| compound | space group | system | experiment | functional | remark | result |
|---|---|---|---|---|---|---|
| Pd2AgBi | Fm-3m, #225 | - | - | DFT-PBEsol | without LO-TO splitting | highest Γ-point phonon frequency 145 cm-1 |
| Al4Te2SeS | P3m1 | +1% uniaxial strain along [1-100] | - | PBE+D3(BJ) | - | a 3.882 Å; c-axis length 16.42 Å; calculated density 3.696 g cm⁻³; mean nearest-neighbour distance 2.519 Å; shortest Se–X distance (X in the first shell) 2.490 Å; d_max from Se to its first coordination shell 2.498 Å |
| W2Mo5N7 | P-6m2, #187 | - | - | SevenNet-0 (machine-learned potential) | - | mean atomic volume 10.3 Å³ per atom |
| zirconium disulfide (ZrS2) | P-3m1, #164 | - | - | DFT (LDA) | - | lowest optical phonon frequency at Γ (imaginary shown as negative) 165.1 cm-1 |
| CdFeCoO4 | Imma | - | - | PBE+U | - | magnetic moment 0.00 Bohr magnetons per atom |
| YScAuGa | P-43m, #215 | +1.6% biaxial strain in the (001) plane, other dimensions held | - | DFT-PBEsol | - | calculated E_gap 0.00 eV |
| B1 silver chloride | - | -3% biaxial strain in the (111) plane, other dimensions held | unstrained AgCl (Fm-3m): smallest direct gap 5.1 eV (roughly, at an unstated temperature, from the absorption edge) | GW (G₀W₀@PBE) | - | calculated E_g^dir 4.668 eV |
| ZrTa2C3 | P2/m, #10 | - | - | PET-OMAD-S (machine-learned potential) | - | formation energy per atom -0.81 eV/atom |
| Sc5VN6 | P-3m1, #164 | - | - | DFT-PBE | - | calculated E_gap 0.00 eV |
| KScZr2O6 | I-42m | - | - | MACE-MPA-0 (machine-learned potential) | without LO-TO splitting | highest Γ-point phonon frequency 759 cm-1 |
| Sr2PbZrO6 | Fm-3m, #225 | - | - | DFT-PBEsol | doubtful | reciprocal of the direction-averaged inverse hole effective mass 1.247 mₑ |
| rutile titanium dioxide | P42/mnm, #136 | -1.5% biaxial strain in the (001) plane | unstrained TiO2 (rutile, P42/mnm): band gap 3.0 eV | GW (G₀W₀@PBE) | - | calculated E_gap 3.17 eV |
| lead(II) oxide (PbO) | - | sheet, +1.5% biaxial strain in its plane | - | MACE-MPA-0 (machine-learned potential) | without LO-TO splitting | highest Γ-point phonon frequency 397 cm-1 |
| YScIn2N4 | Cm, #8 | - | - | DFT-HSE06 | - | calculated E_gap 2.14 eV |
| Cu3Al | P4/mmm, #123 | -4.5% uniaxial strain along [001] | - | DFT-PBEsol | - | D(E) averaged from about 0.2 eV below to about 0.2 eV above E_F 0.284 states/eV per atom; Fermi velocity averaged over the Fermi surface 10.00 10⁵ m/s; uniaxial stress (tension positive) 0.357 GPa |
| Ba2PbSnO6 | Fm-3m, #225 | - | - | DFT-PBE | doubtful | VRH shear modulus G 72.97 GPa; VRH-averaged elastic modulus E 180.4 GPa; elastic stiffness constant C11 219.3 GPa; elastic stiffness constant C12 61.01 GPa; elastic stiffness constant C44 69.11 GPa; Poisson's ratio (Voigt–Reuss–Hill average) 0.236 |
| Hf3TiSe8 | C2/m | - | - | PBE+D3(BJ) | - | D(E) averaged from about 0.4 eV below to about 0.4 eV above E_F 0.182 states/eV per atom |
| K2YAuCl6 | Fm-3m | - | - | WC | doubtful: it includes the strain energy of another functional's geometry | formation energy per atom -1.77 eV/atom |
| LaBiFe2O6 | R32, #155 | at 7.5 GPa | - | SCAN | - | D(E) averaged from about 0.2 eV below to about 0.2 eV above E_F 0.329 states/eV per atom; DOS spin polarization near E_F -49.96 %; maximum atom-resolved spin moment 3.483 Bohr magnetons |
| Ga2ScN3 | P63mc, #186 | - | - | GW (G₀W₀@PBE) | - | calculated E_g^dir 3.042 eV |
| Ca2CuGe | Amm2, #38 | - | - | DFT-PBE | - | calculated E_gap 0.00 eV |
| 2H-tungsten ditelluride | - | - | - | rev-vdW-DF2 | without LO-TO splitting | highest Γ-point phonon frequency 239 cm-1 |
| rhombohedral bismuth ferrite | - | at 5 GPa | - | DFT-PBEsol | - | calculated E_gap 0.97 eV |
| zinc-blende magnesium selenide | F-43m, #216 | - | MgSe (Fm-3m): bulk modulus 62.8 GPa (powder, energy-dispersive X-ray diffraction under pressure) | PBE+U | - | K_0 45 GPa |